Simulation summary

Within SevenNet-0 (machine-learned potential), Th4O4SeS3 (I4mm) is found to have a mean atomic volume of 18.4 A^3/atom. ordered LiIn0.5Ga0.5O2 (P-3m1, No. 164) was studied in GGA-PBE, where its mean atomic volume equals 12.5 A^3/atom. titanium niobium oxide (TiNbO4) (F222, No. 22) was studied in GGA-PBEsol, where its mean atomic volume equals 12.1 A^3/atom. Within PET-OMAD-S (machine-learned potential), ordered YGa0.5Al0.5N2 (Cm, No. 8) is found to have a mean atomic volume of 14.4 A^3/atom. intermetallic NiAgIn4 (I422, No. 97) was studied in SevenNet-0 (machine-learned potential), where its mean atomic volume equals 21.2 A^3/atom. Within r²SCAN, niobium phosphide (NbP) (I41md, No. 109) is found to have a mean atomic volume of 15.9 A^3/atom. Within GGA-PBE, Hg3Zn3Se3Te2S (P31m, No. 157) is found to have a mean atomic volume of 28.2 A^3/atom. Within SevenNet-0 (machine-learned potential), cubic LaAlO3 is found to have a mean atomic volume of 11.1 A^3/atom. Experimentally, it has a volume of 11.11 Å³/atom (diffraction).